DFT results

When 3C-aluminum nitride (-1% uniaxial strain along [110]) is calculated with HSEsol, the volume is 10.2 Å³ per atom. In experiments on unstrained AlN (P63mc), the volume is 10.43 Å³/atom (diffraction).

We ran PET-OMat-S (machine-learned potential) on Mg2ScAg in P4mm (remark: without LO-TO splitting) and found that its top optical phonon is 232 cm⁻¹.

When HfMoC in #69 is calculated with r2SCAN-L, the density of states within about 0.2 eV of the Fermi level is 0.543 states/eV per atom.

When cubic perovskite magnesium titanate is calculated with r2SCAN+D3(BJ), the highest zone-centre vibration of the computed cell is 965.8 cm⁻¹.

We ran optPBE-vdW on SrCd2TeO6 in #148 and found that its calculated smallest direct gap is 1.504 eV.

When Co2Ni2GaHg3 in Fmmm is calculated with r²SCAN, the volume is 14.7 Å³ per atom.

We ran r²SCAN on Cu2GaAlSeS3 in P1 and found that its volume is 19.2 Å³ per atom.

When Sc2NiAl8 in #123 is calculated with LDA, the density of states within about 0.4 eV of the Fermi level is 0.311 states/eV per atom.